Computed values

DFT (r2SCAN) run on Zr2Si3C4Ge (#160) finished: average DOS within approximately ±0.2 eV of the Fermi level = 0.169 states/eV per atom
PET-OMAD-S (machine-learned potential) run on Ta6CN2 (P312) (remark: without LO-TO splitting) finished: highest optical phonon frequency at Γ = 690 cm-1
CHGNet 0.3.0 (machine-learned potential) run on CuAgCr2Ti2S8 (#44), +3% uniaxial strain along [100] finished: total energy per atom referenced to zero strain = 3.237 meV/atom, uniaxial stress σ (positive in tension) = 1.748 GPa
DFT (r2SCAN) run on Ti3Mo2Cu5 (P3m1), at 5 GPa finished: cell parameter a = 2.673 Å, c lattice constant = 22.18 Å, volumetric mass density = 7.904 g/cc, average distance from each atom to its closest neighbor = 2.602 Å, minimum first-shell coordination distance d_min of Cu = 2.485 Å, longest center-to-vertex distance in the Cu coordination polyhedron = 2.709 Å
PET-OMat-S (machine-learned potential) run on HfVS4 (#7) finished: heat of formation = -1.0 eV/atom
PET-OMat-S (machine-learned potential) run on La2Ni5Cu5 (Amm2) finished: V/N = 15 Å3/atom
LAK run on La4Rh3 (I-43d), +1.5% biaxial strain in the (110) plane finished: average DOS within approximately ±0.4 eV of the Fermi level = 0.545 states/eV per atom
DFT (PBEsol) run on Pb5C4Ge (#156), at 3 GPa finished: average DOS within approximately ±0.2 eV of the Fermi level = 0.230 states/eV per atom
revPBE run on WTiO4 (Cmmm), -1.5% biaxial strain in the (001) plane finished: average DOS within approximately ±0.2 eV of the Fermi level = 0.670 states/eV per atom, total energy per atom referenced to zero strain = 6.187 meV/atom, mean in-plane stress σ∥ (positive = tensile) = -5.611 GPa
GW (G0W0 from PBE) run on fluorite magnesium difluoride (#225), -3% uniaxial strain along [110] finished: calculated energy band gap = 10.1 eV; vs observed: unstrained MgF2 (P42/mnm): band gap = 12.4 eV (reflectance)
SevenNet-l3i5 (machine-learned potential) run on Ruddlesden–Popper Sr4V3O10, +1% biaxial strain in the (001) plane finished: total energy per atom referenced to zero strain = 1.261 meV/atom, mean in-plane stress σ∥ (positive = tensile) = 1.605 GPa
DFT (r2SCAN) run on GeSi2O6 (#5), +1.5% uniaxial strain along [001] finished: effective mass of electrons = 0.53 m_0